DFT results

- Co3Si [Fm-3m]: DFT (r2SCAN) atomic volume 10.6 Å3/atom
- Hf3VO8 [P-4m2]: DFT (r2SCAN) atomic volume 10.5 Å3/atom
- InCuPbS3 [Cmcm]: DFT-PBEsol atomic volume 20.1 Å3/atom
- Fe4Ga3Ge [P4/mmm]: DFT-PBEsol atomic volume 11.6 Å3/atom
- Ir7Zn [Fm-3m, No. 225]: GFN1-xTB (tight binding) atomic volume 14.9 Å3/atom
- TaNbZn4Tl2 [P4/mmm, No. 123], +1% (110) biaxial strain: DFT-PBEsol atomic volume 17.0 Å3/atom
- Ni3Cd [Pmm2]: DFT (LDA) atomic volume 12.0 Å3/atom
- Li4CoN2 [Immm]: DFT-PBEsol atomic volume 11.8 Å3/atom
- Cs4RbKSb2 [P-6m2, No. 187]: DFT (r2SCAN) atomic volume 52.4 Å3/atom
- Na2HgSnSe4 [I-42m, No. 121]: SevenNet-l3i5 (machine-learned potential) atomic volume 26.6 Å3/atom
- AgSc2AsSe2 [I-4m2, No. 119]: DFT (r2SCAN) atomic volume 27.8 Å3/atom
- Mo2WPt6Cu3 [Cmmm]: EAM (force field) atomic volume 14.5 Å3/atom
- MnRh [Pm-3m, No. 221]: BEEF-vdW atomic volume 14.2 Å3/atom [lab value: volume 14.10 Å³/atom (diffraction)]
- HfIr5Sn4 [P4/mmm, No. 123]: OFR2 atomic volume 17.1 Å3/atom
- AlRuO3 [Pm-3m, No. 221]: DFT-PBEsol atomic volume 11.2 Å3/atom
- ScHfN [P-6m2, No. 187], under 5 GPa pressure: OFR2 atomic volume 14.7 Å3/atom
- Nb4Mo3Ru [Pmmm, No. 47]: DFT (r2SCAN) atomic volume 16.5 Å3/atom
- plutonium dodecaboride [Fm-3m, No. 225], +2% uniaxial deformation along [001]: DFT (r2SCAN) atomic volume 8.1 Å3/atom
- Sn2NbSe2Te4 [P3m1, No. 156]: r²SCAN+D3(BJ) atomic volume 28.5 Å3/atom
- ZrMoSi2C4 [P3m1, No. 156], P3m1 ordering, 10% unlike pairs: DFT-PBEsol atomic volume 12.2 Å3/atom
- NaAu2As [Cmcm, No. 63]: DFT (r2SCAN) atomic volume 22.1 Å3/atom
- Cr3Re4 [I4/mmm, No. 139]: DFT (r2SCAN) atomic volume 13.3 Å3/atom
- NiVO4 [P2/c, No. 13]: PET-OMat-S (machine-learned potential) atomic volume 10.5 Å3/atom
- La2Pd4Sn3Si [P-4m2, No. 115]: hybrid DFT (HSE06) atomic volume 21.6 Å3/atom